Calculated properties

Q: What does DFT-PBEsol give for Sc3BAlN5 in Cm, no. 8 (remark: doubtful)?
A: The mean electronic relative permittivity is 8.514 and the long-wavelength refractive index (mean over directions) is 2.918.

Q: What does PET-MAD-S 1.6 (machine-learned potential) give for CaInAs in P63/mmc, no. 194?
A: The elastic constant C11 is 46.19 GPa, the elastic constant C12 is 69.43 GPa, the elastic constant C13 is 20.66 GPa, the elastic constant C33 is 49.02 GPa and the elastic constant C44 is 13.52 GPa.

Q: What does DFT-PBEsol give for TlGaPAs in Pmm2, no. 25 (-1.5% biaxial strain in the (001) plane)?
A: The volume is 24.4 Å³ per atom.

Q: What does PBE+D3(BJ) give for ordered Hf0.5Zr0.5Br4 in P2, no. 3 (remark: doubtful)?
A: The hole mass (harmonic mean over directions) is 1.328 m_e.

Task: estimate the DFT-PBEsol result for ordered Hg0.75Zn0.25Se0.5Te0.25S0.25 in Pm, no. 6 (+2% biaxial strain in the (001) plane, other dimensions held).
Answer: energy relative to the unstrained cell 7.273 meV/atom and mean in-plane stress, positive in tension 2.081 GPa

Q: What does DFT-PBE give for V2O5 in Pbam?
A: The calculated smallest direct gap is 1.255 eV.
As measured, V2O5 (Pmmn) has a smallest direct gap of 2.3 eV (powder, diffuse reflectance).

Task: estimate the DFT (r2SCAN) result for WTaSeTe3 in P3m1, no. 156.
Answer: density of states within about 0.2 eV of the Fermi level 0.526 states/eV per atom

Task: estimate the DFT-PBE result for BiSc3O6 in R3.
Answer: electron effective mass 1.35 electron masses

Task: estimate the DFT (r2SCAN) result for ordered CuSe0.5Te0.5 in P-6m2, no. 187 (+1.6% uniaxial strain along [0001]).
Answer: volume 18.8 Å³ per atom

Task: estimate the LAK result for ordered GaP0.25As0.75 in R3m, no. 160 (-3% uniaxial strain along [0001]).
Answer: calculated band gap 1.17 eV
As measured, GaP0.25As0.75 (alloy, F-43m) has a band gap of 1.72 eV (film, photoluminescence).

Task: estimate the DFT (r2SCAN) result for NiPtAg2Cu4 in P4/mmm, no. 123 (+2.4% biaxial strain in the (001) plane).
Answer: density of states within about 0.4 eV of the Fermi level 0.428 states/eV per atom

Task: estimate the SevenNet-0 (machine-learned potential) result for ordered Sn0.25Si0.75 in R3m, no. 160.
Answer: elastic constant C44 21.79 GPa

Q: What does PET-OMat-S (machine-learned potential) give for TaHfC2 in P-6m2?
A: The volume is 13.9 Å³ per atom.

Task: estimate the DFT (r2SCAN) result for ordered Mg0.6Zn0.4O in R-3m, no. 166 (-4.5% biaxial strain in the (0001) plane).
Answer: calculated smallest direct gap 3.059 eV

Task: estimate the DFT-PBE result for Ti2Mo2C3Si in P63/mmc.
Answer: formation energy -0.44 eV per atom

Task: estimate the MACE-MPA-0 (machine-learned potential) result for ordered In0.5Al0.5Sb in P3m1, no. 156.
Answer: volume 32.9 Å³ per atom

Q: What does DFT-PBE give for L10 PdZn?
A: The volume is 14.4 Å³ per atom.
In the lab, it shows a volume of 14.06 Å³/atom (diffraction).

Task: estimate the MACE-MPA-0 (machine-learned potential) result for Ba4GaTaO8 in C2/m, no. 12.
Answer: volume 16.4 Å³ per atom

Task: estimate the PBE+D3(BJ) result for InB5N6 in P3m1, no. 156.
Answer: density of states within about 0.4 eV of the Fermi level 0.139 states/eV per atom

Q: What does revPBE give for CuAu-type NiPt?
A: The lowest optical phonon at the zone centre (negative if imaginary) is 168.5 cm⁻¹.

Q: What does DFT-PBE give for Y2Ni3Ge4 in Cmce, no. 64?
A: The magnetic moment is 0.00 μB per atom.

Q: What does DFT-PBEsol give for RuCoAl2 in P4/mmm, no. 123 (at 3 GPa) (remark: without LO-TO splitting)?
A: The highest zone-center phonon is 396 cm⁻¹.

Task: estimate the DFT-PBEsol result for HInO2 in Pmn21, no. 31.
Answer: lattice constant a 3.293 Å, lattice constant b 4.555 Å, lattice constant c 5.294 Å, density 6.182 g/cm³ and mean distance to the nearest neighbour 1.433 Å
As measured, HInO2 (Pmn21) has a = 3.27, b = 4.56, c = 5.26 Å (diffraction, on the paper's own axes) and a density of 6.25 g/cm³ (X-ray density).

Q: What does DFT-PBEsol give for YCuTe2 in P3m1 (-1.2% biaxial strain in the (10-10) plane)?
A: The lowest optical phonon at the zone centre (negative if imaginary) is 71.41 cm⁻¹.

Q: What does DFT-PBEsol give for ordered Ge0.125Si0.875 in Amm2, no. 38 (-1% biaxial strain in the (100) plane)?
A: The lattice constant a is 3.893 Å, the lattice constant b is 7.659 Å, the lattice constant c is 10.81 Å, the density is 2.773 g/cm³, the mean distance to the nearest neighbour is 2.344 Å and the shortest distance from Si to its first shell of neighbours is 2.333 Å.

Q: What does DFT-PBE give for CdAl in R-3m, no. 166?
A: The density of states within about 0.2 eV of the Fermi level is 0.343 states/eV per atom and the mean Fermi velocity is 14.35 10⁵ m/s.

Task: estimate the hybrid DFT (HSE06) result for anatase TiO2 in I41/amd, no. 141 (at 6 GPa).
Answer: calculated smallest direct gap 3.949 eV
Experiment gives TiO2 (anatase, I41/amd) at ambient pressure a smallest direct gap of 3.98 eV (experiment quoted from earlier work).

Task: estimate the DFT (LDA) result for Zn4SnSeTe4 in P4mm (remark: doubtful).
Answer: density of states within about 0.2 eV of the Fermi level 0.416 states/eV per atom

Q: What does DFT-PBE give for MgCd2Zn2S5 in R3m (at 6 GPa)?
A: The static dielectric constant is 8.2.

Task: estimate the DFT-PBEsol result for PbMgS2 in R-3m.
Answer: volume 21.5 Å³ per atom

Q: What does vdW-DF-cx give for LiLaPbP2 in Pmmm, no. 47?
A: The volume is 21.8 Å³ per atom.

Task: estimate the PBE+D3(BJ) result for Ga2TeSe in P-6m2 (-1% uniaxial strain along [11-20]).
Answer: lattice constant c 16.30 Å, density 5.305 g/cm³, mean distance to the nearest neighbour 2.508 Å, shortest distance from Se to its first shell of neighbours 2.517 Å, longest distance from Se to its first shell of neighbours 2.526 Å and mean transverse strain 0.223 %